Sr4PBiS (I4mm), at 3 gigapascals | r2SCAN | mean atomic volume: 33 Å3/atom
W2SO5 (P4mm), [001], [110] shear strain component = +2.4% | TM (remark: doubtful: it relaxed to a cell whose proportions differ from the given one's by over 8%) | ΔE vs. the undeformed cell: -0.147 meV atom⁻¹ | shear stress τ: 0.106 GPa
ZrSnSi2O8 (I-4), -3% isotropic strain within the (001) plane | MS-B86bl (remark: doubtful) | harmonic average of the effective mass of holes over crystal directions: 1.725 m0
NbV2Si6 (C222) | revTPSS (remark: doubtful: it includes the strain energy of another functional's geometry) | heat of formation: -0.6 eV/atom
Ca3Ti2O7 (Cmc21), at 10 GPa | r2SCAN | distance from O to its farthest first-shell neighbor: 1.948 Å | dilatation ΔV/V: -5.296 %
BaZnSn3 (I4mm) | PBEsol | heat of formation: -0.4 eV/atom
Ag4C4N4Te3S (Pm), +4.5% isotropic strain within the (001) plane | GW (G₀W₀@HSE06) | theoretical E_gap: 3.3 eV
CrS (P6_3/mmc) | r2SCAN (remark: not the ground state; doubtful) | DOS within ~0.2 eV of E_F: 0.427 states/eV per atom
BaPdO3 (P6_3mc), fixed CaPdO3 cell | r2SCANh | theoretical E_g (direct): 3.136 eV
CBrN (Pmmn), at 1.5 GPa | PET-OMat-S+D3(BJ) (machine-learned potential) | mean atomic volume: 19 Å3/atom
Mg2V3O8 (C2/m), +3% isotropic strain within the (001) plane | HSE06 | theoretical E_gap: 2.1 eV
RhNi7 (Fm-3m) | r2SCAN | mean atomic volume: 11 Å3/atom
Ti5In4Ga (P4/mmm) | MACE-MPA-0 (machine-learned potential) | heat of formation: -0.2 eV/atom
PbHg2Se2Te (P3m1) | r2SCAN (remark: doubtful) | mean nearest-neighbour (NN) spacing: 2.956 Å | cell parameter along the c axis: 10.33 Å
C34H20F4O2 (P-1), at 1.5 gigapascals | r2SCAN+D3(BJ) | mean atomic volume: 9 Å3/atom; vs expt.: C34H20F4O2 (P-1) at ambient pressure: volume 10.09 Å³/atom (93 K, diffraction)
NaLiPb2Cl6 (R3), fixed NaLiSn2Cl6 cell | PBEsol | Debye temperature from elastic constants: 155.4 K
BaHfPd2Sb2 (P-3m1) | PBEsol | heat of formation: -0.9 eV/atom
NbPt (P2/m) | PBEsol | DOS within ~0.2 eV of E_F: 0.561 states/eV per atom
RbTiPO5 (Pna2_1) | PBEsol (remark: doubtful) | average electron effective mass: 2.28 m0
ZrTiCo2 (Fm-3m), (111) biaxial strain, ε_∥ = -2.4%, ε_⊥ = 0 | PET-OMat-S (machine-learned potential) | ΔE vs. the undeformed cell: 16.90 meV atom⁻¹ | direction-averaged in-plane stress σ_ip (positive for tension): -7.923 GPa
Ni3In4Sn (P4mm), uniaxially strained by +0.75% along [110] | PBEsol (remark: doubtful) | DOS within ~0.2 eV of E_F: 0.479 states/eV per atom
CsRbH2 (P4/mmm), -2.4% isotropic strain within the (110) plane | PET-MAD-S 1.6 (machine-learned potential) | ΔE vs. the undeformed cell: 3.477 meV atom⁻¹ | direction-averaged in-plane stress σ_ip (positive for tension): -0.946 GPa
ZnSb2O6 (C2/m), at 15 gigapascals | HSE06 | average electron effective mass: 0.28 m0
Sn3PbSe2Te2 (Fmm2) | HSE06 (remark: doubtful: it includes the strain energy of another functional's geometry) | heat of formation: -0.4 eV/atom
InAl5P3Sb3 (P3m1), +1.6% isotropic strain within the (0001) plane | PBEsol | DOS within ~0.4 eV of E_F: 0.070 states/eV per atom | ΔE vs. the undeformed cell: 4.790 meV atom⁻¹ | direction-averaged in-plane stress σ_ip (positive for tension): 1.886 GPa
C18H18Cl2N2O2 (P-1), -3% isotropic strain within the (010) plane | r2SCAN+rVV10 | theoretical E_gap: 3.0 eV
CsLiLaRuO6 (F-43m) | PBEsol | heat of formation: -1.7 eV/atom
H4NiNBr3 (P63) | PET-OMat-S (machine-learned potential) | elastic stiffness c11: 15.90 GPa | elastic stiffness c12: 6.52 GPa | elastic stiffness c13: 38.18 GPa | elastic stiffness c33: -90.07 GPa | elastic stiffness c44: -30.01 GPa
CsLuCl2Br2 (R3m), at 2 gigapascals | r2SCAN | dilatation ΔV/V: -6.529 %
UBi2O6 (P-3m1), +1% isotropic strain within the (0001) plane | PBEsol | lowest optical phonon frequency at Γ (imaginary shown as negative): 65.03 cm⁻¹ | one-third of the trace of the high-frequency dielectric tensor: 7.815 | long-wavelength index of refraction (isotropic average): 2.796 | optical anisotropy Δn (n_e − n_o): -0.043
CClF3 (Cmc2_1), at 3 gigapascals | HSE06+D3 (remark: doubtful) | harmonic average of the effective mass of holes over crystal directions: 5.628 m0
Mg3Cd2HgSe6 (P3m1) | SG4 | elastic stiffness c13: 36.57 GPa | elastic stiffness c33: 72.00 GPa | elastic stiffness c44: 12.11 GPa | Voigt-Reuss-Hill Poisson ratio ν_VRH: 0.374 | polycrystalline P-wave velocity: 3.694 km/s | v_t (polycrystal): 1.659 km/s